Calculated properties

Crystal & Symmetry & Case & experimental value & Method & Remark & Result \\
\hline
Laves phase CsBi₂ & Fd3̄m & - & - & PBE+D3 & - & formation energy -0.33 eV/atom \\
TlAgSe₂ & P3̄1m & - & - & BLYP & - & magnetic moment 0.00 μB/atom \\
BaSm₂ZnO₅ & Pnma & - & - & r²SCAN & - & electronic permittivity 4.31 \\
zircon-type yttrium chromate(V) & - & - & - & r2SCAN+U & - & elastic constant C33 319 GPa; elastic constant C44 51.1 GPa; elastic constant C66 16.6 GPa \\
Th3P4-type La₃Te₄ & - & - & volume 31.79 Å³/atom (diffraction) & GGA-PBEsol & - & volume 30.9 Å³/atom \\
NaLiHSiB3O8 & P21/c & - & volume 9.90 Å³/atom (298 K, diffraction) & DFT-LDA & - & volume 9.4 Å³/atom \\
CsSc(SeO₃)₂ & Pnma & - & a = 17.48, b = 5.604, c = 6.992 Å (298 K, diffraction, on the paper's own axes) & HSE06+D3 & - & lattice constant a 17.346 Å; lattice constant b 5.595 Å; lattice constant c 6.870 Å \\
orthorhombic YFeO3 & Pnma & - & - & BEEF-vdW & - & formation energy -2.48 eV/atom \\
zircon-type yttrium arsenate & - & - & volume 12.40 Å³/atom (diffraction) & PBE+D3 & - & volume 13.2 Å³/atom \\
cesium tetrachloromercurate & Pnma & - & - & r2SCAN+D3 & - & isotropic shear modulus 3.68 GPa; isotropic Young's modulus 10.0 GPa; isotropic Poisson's ratio 0.361; elastic constant C11 35.4 GPa; elastic constant C12 8.6 GPa; elastic constant C13 7.2 GPa \\
BaTm₂ZnO₅ & Pnma & - & - & PBE0 & - & formation energy -3.06 eV/atom \\
diamond cubic Si & Fd-3m & - & longitudinal speed of sound 8490 m/s, or 8.49 km/s (typical value), transverse speed of sound 5.84 km/s (approximate, anisotropic), Debye temperature 645 K (diamond, 300 K) & rev-vdW-DF2 & - & longitudinal speed of sound 8.69 km/s; transverse speed of sound 5.22 km/s; Debye temperature 627 K \\
elpasolite cesium silver bismuth bromide & - & geometry optimized at the r²SCAN+rVV10 level & band gap 2.22 eV (cubic double perovskite, powder, UV-Vis absorption) & G₀W₀@r2SCAN & - & calculated band gap 2.62 eV \\
Y-cesium tin iodide & - & - & a = 10.35, b = 4.763, c = 17.684 Å (300 K, diffraction, on the paper's own axes) & revPBE+D3 & - & lattice constant a 10.481 Å; lattice constant b 4.683 Å; lattice constant c 17.836 Å \\
CeIn₃ & Pm3̄m & - & volume 25.80 Å³/atom (diffraction) & HSEsol & - & volume 25.4 Å³/atom \\
RbSc(SeO₃)₂ & P6₃mc & - & optical gap 4.9 eV (298 K, UV-vis diffuse reflectance) & vdW-DF-cx & - & calculated band gap 4.19 eV \\
CdI2-type manganese iodide & - & - & - & SCAN & in its own antiferromagnetic order & magnetic moment 0.00 μB/atom \\
La₅Ge₃ & P6₃/mcm & - & - & rev-vdW-DF2 & - & formation energy -0.71 eV/atom \\
zirconium triiodide & Pmmn & - & ZrI3 (phase not stated): formation enthalpy -397.48 kJ/mol (298 K) & r2SCAN, corrected for spin-orbit coupling & - & formation energy -1.12 eV/atom \\
KAg₂SbS₃ & P1̄ & - & - & r²SCAN & - & lattice constant a 6.789 Å; lattice constant b 9.431 Å; lattice constant c 10.990 Å; cell angle α 91.05 degrees; cell angle β 92.98 degrees; cell angle γ 90.34 degrees \\
wurtz-stannite AgCd₂GaS₄ & - & - & a = 8.139, b = 6.939, c = 6.601 Å (on the paper's own axes) & B3LYP & - & lattice constant a 8.336 Å; lattice constant b 7.058 Å; lattice constant c 6.745 Å \\
zinc-blende indium phosphide & - & - & volume 25.27 Å³/atom (diffraction) & GGA-PBE & - & volume 26.4 Å³/atom \\
marcasite-type ruthenium diphosphide & Pnnm & - & - & r²SCAN & - & formation energy -0.68 eV/atom \\
uranium trisilicide & Pm3̄m & - & volume 16.36 Å³/atom (diffraction) & BLYP & - & volume 17.6 Å³/atom \\